Formula	Symmetry	Functional	Calculated band gap [eV]	measured
barium hexafluorostannate (BaSnF₆)	R3̄	r2SCAN+rVV10	6.38	-
KLiF2	P4/nmm	HSE	8.90	-
Li₂Ba₃C₆S₄	R3̄m	HSE	0.26	-
thorium oxydifluoride (ThOF₂)	Pnma	HSE	6.93	-
RbKGe₂Cl₆	Pm	HSE	4.55	-
GeH3Cl	Cmc21	HSE06+D3	6.02	-
KSiO₂(OH)	P2₁	HSE	6.59	-
Zn₂CrO₄	Fd3̄m	r2SCAN+U	1.54	-
Na₂TiN₂	P4/nmm	HSE	2.23	-
Tl₃Bi₂O₄I₃	P4/mmm	HSE	2.10	-
chalcopyrite TlAgSe₂	I4̄2d	HSE	0.06	TlAgSe2 (phase not stated): band gap 0.7 eV
Cu₇Al₇Cr₆Se₂₀	C2	r2SCAN+rVV10	0.00	-
Tl₄HgTe₂Se	Iba2	HSE	0.54	-
Zn₂GaPN₄	I4̄2m	r²SCAN	2.28	-
CuMoF4	I41md	r2SCAN+U	1.56	-
LiCo(CO₃)₂	P3̄1c	r²SCAN	2.11	-
barium zincate (BaZnO₂)	I4̄2d	HSE	3.94	-
iron diselenide (FeSe₂)	Pa3̄	DD-r2SCANH with spin-orbit coupling	0.85	FeSe2 (orthorhombic, Pnnm): band gap 1.0 eV
Ni(OH)2	Cm	r2SCAN+U+rVV10	3.76	Ni(OH)2 (P-3m1): band gap 3.5 eV (powder, UV-Vis diffuse reflectance edge)
NiPd₂S₆	P2₁/c	HSE	1.54	-
Bi2PtO2Se2	Immm	HSE06+D3	1.04	-
LiMo3Se3	C2/m	HSE	0.36	-
Ca2AuSb	Fm-3m	HSE	0.36	-
GeO2	Cmcm	HSE	3.60	GeO2 (rutile, P42/mnm): band gap 4.68 eV